| Crystal | Symmetry | Case | Method | Remark | Result | lab value |
|---|---|---|---|---|---|---|
| Cu3AgTiTe4 | I222 | -2.4% biaxial strain in the (001) plane | ωB97X | - | calculated band gap 5.27 eV | - |
| rhombohedral graphite (C) | R-3m | -2% uniaxial strain along [0001] | r2SCAN+rVV10 | - | volume 8.6 Å³ per atom | unstrained C (R-3m): volume = 8.74 Å³/atom (diffraction) |
| MnLaSb2 | P4/nmm, No. 129 | - | PET-OMat-S (machine-learned potential) | without LO-TO splitting | highest zone-center phonon frequency 182 cm⁻¹ | - |
| C6H4F8N2O6 | P-1, No. 2 | - | HISS | - | calculated smallest direct gap 7.363 eV | - |